Calculated properties

We ran TM on the (11$\bar{2}$0) surface of BaZrP$_{2}$ in R$\bar{3}$m, #166 (9.8 Å slab) and found that its theoretical band gap E$_{g}$ is 0.00 eV.
When silver hexafluorotantalate in P4$_{2}$/mcm, #132 is calculated with r2SCAN meta-GGA, the lattice constant a is 5.005 Å and the unit cell dimension c is 9.335 Å. In experiments on it, a = 4.995, c = 9.605 Å (diffraction).
When Y$_{3}$ScIn$_{2}$N$_{6}$ in Pmmm, #47 is calculated with r2SCAN meta-GGA, the ρ$_{calc}$ is 6.410 g/cc, the mean nearest-neighbour (NN) spacing is 2.351 Å, the lattice constant a is 3.361 Å, the lattice parameter b is 4.804 Å, the unit cell dimension c is 10.03 Å and the average nearest-neighbor distance around Sc (CN = 6) is 2.324 Å.
We ran DFT (PBEsol) on the (100) surface of SnHg$_{3}$S$_{4}$ in I$\bar{4}$2m, #121 (6.0 Å slab) and found that its E$_{surf}$ is 0.27 J/m².
When La4YIn5 in P4/mmm is calculated with PET-OMat-S (machine-learned potential) (remark: without LO-TO splitting), the highest-frequency Γ mode without LO–TO splitting is 131 cm-1.
We ran BEEF-vdW on the (001) surface of K$_{2}$MgH$_{4}$ in I4/mmm, #139 (6.7 Å slab) and found that its E$_{surf}$ is 0.19 J/m².
We ran DFT-LDA on a neutral $\mathrm{B_{i}}$ center in Sc$_{2}$GeSe in R$\bar{3}$m, #166 (simulation box of 28 atoms) and found that its DOS near E$_{F}$ (about ±0.4 eV) is 0.298 states/eV per atom.
We ran HSE06 hybrid DFT on the (100) surface of Ba$_{2}$TiSe$_{4}$ in I4/mmm, #139 (7.4 Å slab) (remark: doubtful: it includes the strain energy of another functional's geometry) and found that its E$_{surf}$ is 0.45 J/m².
We ran r2SCAN meta-GGA on KMnSbI$_{6}$ in P312, #149 and found that its net magnetic moment μ is 0.56 μ_B/atom.
When Pd$_{5}$Ag$_{4}$ in I4/mmm, #139 is calculated with DFT (PBEsol), the DOS near E$_{F}$ (about ±0.4 eV) is 0.720 states/eV per atom.
We ran GLLB-SC on Sr$_{5}$N$_{2}$SeS in Cm, #8 and found that its conduction-band effective mass is 0.34 m_0.
When the (001) surface of Hf2CrN3 in Immm (18.4 Å film) is calculated with r2SCAN+rVV10, the work function is 3.88 eV.
We ran HSE06 hybrid DFT on the (101) surface of MgYSc$_{4}$ in P4/mmm, #123 (9.6 Å slab) and found that its theoretical band gap E$_{g}$ is 0.00 eV.
When tetragonal scheelite lutetium niobate is calculated with r2SCAN meta-GGA, the E$_{form}$ is -3.43 eV atom⁻¹.
When a neutral La interstitial in CsLa2CuSe4 in Cmcm (32-atom cell, from the pure elements) is calculated with r2SCAN meta-GGA, the energy of formation is 1.75 eV.
We ran r2SCAN+D3(BJ)-ATM on the (100) surface of LiCaBi in Pnma (11.5 Å film) and found that its theoretical direct band gap is 0.762 eV.
When a $\mathrm{Ag_{Ni}}$ center in Ti$_{2}$Pt$_{2}$NiCuAl$_{2}$ in P$\bar{4}$m2, #115 (1 of 4 replaced) is calculated with vdW-DF-cx (remark: doubtful: it includes the strain energy of another functional's geometry), the ΔE$_{sub}$ is 0.93 eV.
We ran r2SCAN meta-GGA on the (11$\bar{2}$0) surface of dhcp iron monohydride (5.2 Å slab) and found that its net magnetic moment μ is 1.37 μ_B/atom.
We ran r2SCAN+SOC on a neutral H interstitial in VWIr2 in P4/mmm (32-atom cell) and found that its DOS near E$_{F}$ (about ±0.4 eV) is 0.693 states/eV per atom.
We ran AM05 on a $\mathrm{Cd_{Zn}}$ center in BaCaZnS$_{3}$ in Cmcm, #63 (1 of 6 replaced) and found that its theoretical largest energy gap near the Fermi level is 2.159 eV and its theoretical energy separation between the highest filled and lowest empty states is 2.159 eV.
When the (110) surface of RhNi$_{4}$Al$_{5}$ in P4/mmm, #123 (4.1 Å slab) is calculated with DFT (PBEsol), the work function is 4.80 eV.
We ran HSE06 hybrid DFT on a (10-10) film of Fe2Ge (about 11 Å thick) (remark: doubtful) and found that its work function is 4.46 eV.
When a neutral $\mathrm{Ge_{i}}$ center in ordered Si$_{0.5}$Ge$_{0.5}$ in Amm2, #38 (biaxial ε$_{∥}$ = +1.5% on (10$\bar{1}$0), 32 atoms/cell) is calculated with DFT (PBEsol), the maximum atomic displacement in the host lattice is 2.068 Å.
We ran rev-vdW-DF2 on a $\mathrm{In_{Al}}$ center (site 1 of 2) in ordered W$_{1.5}$Mo$_{1.5}$Al in Pmm2, #25 (1 of 8 replaced) (remark: doubtful: it includes the strain energy of another functional's geometry) and found that its ΔE$_{sub}$ is 1.87 eV.
When Cd$_{2}$Zn$_{4}$SSe$_{5}$ in Cm, #8 is calculated with Stillinger-Weber (force field), the K$_{0}$ is 65 GPa.
We ran rMGGAC on a neutral $\mathrm{As_{Ir}}$ center in ZrIrAs in P31m, #157 (simulation box of 27 atoms) and found that its DOS near E$_{F}$ (about ±0.4 eV) is 0.452 states/eV per atom.
When a neutral $\mathrm{La_{Sr}}$ center in Sr$_{2}$LaCu$_{9}$ in C2/m, #12 (simulation box of 36 atoms) is calculated with r2SCAN meta-GGA, the DOS near E$_{F}$ (about ±0.4 eV) is 0.518 states/eV per atom.
When the (100) surface of Pd$_{3}$In in Pmmn, #59 (6.9 Å slab) is calculated with r2SCAN meta-GGA, the DOS near E$_{F}$ (about ±0.2 eV) is 0.425 states/eV per atom.
When strontium iron niobate in P2$_{1}$/c, #14 is calculated with HSE06 hybrid DFT (remark: not the ground state), the E$_{form}$ is -2.74 eV atom⁻¹.
When a $\mathrm{Ni_{Ir}}$ center (site 1 of 3) in Ta$_{3}$Ir$_{5}$ in Cmmm, #65 (1 of 20 replaced) is calculated with r2SCAN meta-GGA, the ΔE$_{sub}$ is 0.69 eV.
When the (100) surface of Cu2Ge in P4/nmm (9.2 Å film) is calculated with DFT-LDA, the DOS near E$_{F}$ (about ±0.2 eV) is 0.479 states/eV per atom.
When a $\mathrm{C_{B}}$ center in Ba$_{3}$Pt$_{7}$B$_{2}$ in C2/m, #12 (1 of 6 replaced) is calculated with r2SCAN meta-GGA, the DOS near E$_{F}$ (about ±0.4 eV) is 0.303 states/eV per atom.